{"compound": "Hf2S2SeTe", "space_group": "P3m1", "method": "rSCAN", "mean density of states in a window of roughly ±0.2 eV centred on E_F [states/eV per atom]": 0.287}
{"compound": "InBeAs", "space_group": "P6_3/mmc", "system": "in the LiBeAs lattice", "method": "revPBE", "mean density of states in a window of roughly ±0.2 eV centred on E_F [states/eV per atom]": 0.343}
{"compound": "MnTe", "space_group": "P6_3/mmc", "system": "at 0.5 gigapascals", "method": "PBE", "remark": "doubtful", "mean density of states in a window of roughly ±0.2 eV centred on E_F [states/eV per atom]": 0.341}
{"compound": "CuScAsCl", "space_group": "R3m", "system": "in the CuAlAsCl lattice", "method": "PBE+D3(BJ)", "mean density of states in a window of roughly ±0.2 eV centred on E_F [states/eV per atom]": 0.709}
{"compound": "Mn3GaN", "space_group": "Pm-3m", "system": "(001) in-plane biaxial strain of +0.5%", "method": "LDA", "mean density of states in a window of roughly ±0.2 eV centred on E_F [states/eV per atom]": 0.726, "spin polarization near the Fermi level [%]": -26.44, "largest local spin magnetic moment μ_spin [μ_B]": 0.992, "expt.": "unstrained Mn3GaN (cubic, Pm-3m): ordered moment = 2.34 μB (for Mn, 4.2 K)"}
{"compound": "VFe3N", "space_group": "Pm-3m", "method": "LDA", "remark": "doubtful", "mean density of states in a window of roughly ±0.2 eV centred on E_F [states/eV per atom]": 1.269, "spin polarization near the Fermi level [%]": 0.59, "largest local spin magnetic moment μ_spin [μ_B]": 0.821}
{"compound": "CoRuGeSi", "space_group": "Pm", "method": "WC", "mean density of states in a window of roughly ±0.2 eV centred on E_F [states/eV per atom]": 0.607, "spin polarization near the Fermi level [%]": -23.28, "largest local spin magnetic moment μ_spin [μ_B]": 0.569}
{"compound": "HfSi", "space_group": "Cmmm", "method": "LDA", "mean density of states in a window of roughly ±0.2 eV centred on E_F [states/eV per atom]": 0.407, "mean Fermi velocity ⟨v_F⟩ [10⁵ m/s]": 5.269}
{"compound": "CuGaSe2", "space_group": "P4/mmm", "method": "r²SCAN", "mean density of states in a window of roughly ±0.2 eV centred on E_F [states/eV per atom]": 0.372, "mean Fermi velocity ⟨v_F⟩ [10⁵ m/s]": 7.713}
{"compound": "face-centered cubic Ir", "method": "PBEsol", "mean density of states in a window of roughly ±0.2 eV centred on E_F [states/eV per atom]": 0.895, "mean Fermi velocity ⟨v_F⟩ [10⁵ m/s]": 8.080, "arithmetic mean of the Voigt and Reuss shear moduli [GPa]": 243.8, "VRH-averaged elastic modulus E [GPa]": 604.5, "elastic stiffness constant C11 [GPa]": 642.8, "elastic stiffness constant C12 [GPa]": 259.9, "expt.": "shear modulus = 209 GPa (polycrystal, 298 K), Young's modulus = 530 GPa (fcc, 298 K, annealed), C11 = 609 GPa, C12 = 242 GPa (single crystal, 300 K)"}
{"compound": "CsCl-type RuAl", "system": "+2% (001) biaxial strain, out-of-plane dimension fixed", "method": "LDA", "mean density of states in a window of roughly ±0.2 eV centred on E_F [states/eV per atom]": 0.834, "mean Fermi velocity ⟨v_F⟩ [10⁵ m/s]": 5.329}
{"compound": "RhTe2", "space_group": "Pnnm", "method": "PBEsol+SOC", "remark": "doubtful: the average over energy may be far from the value at the Fermi level itself, and can even change the other way", "mean density of states in a window of roughly ±0.2 eV centred on E_F [states/eV per atom]": 0.748}